First-principles data

crystal & space group & case & theory & calculated minimum vertical band gap [eV] & measured \\
\hline
Cd$_2$Se$_3$Zn & Cmc2$_1$, orthorhombic & - & LDA & 0.481 & Cd2Se3Zn (alloy, P63mc): band gap 1.99 eV (295 K, photoluminescence) \\
K2PtS2 & Cmc21 & - & SCAN0 & 3.900 & - \\
AsB$_6$P$_2$Sb$_3$ & P3m1, trigonal & - & GW (G0W0 from r2SCAN) & 1.447 & - \\
Zn4InGaO7 & P63/mmc & - & PBE0 & 3.499 & - \\
Mg$_2$Pb$_3$S$_5$ & R$\bar{3}$m, rhombohedral & -1% [1$\bar{1}$00] uniaxial strain & rev-vdW-DF2 & 0.941 & - \\
Br$_2$Cl$_4$Cs$_2$Se & I4/mmm, tetragonal & (001) in-plane biaxial strain of +3%, no out-of-plane cell relaxation & TASK & 3.134 & - \\
C$_5$HfSi$_4$ & P3m1, trigonal & - & PBEsol+SOC & 1.312 & - \\
OSe$_3$Te & P1, triclinic & (010) biaxial strain, ε = -1% & HSE & 2.313 & - \\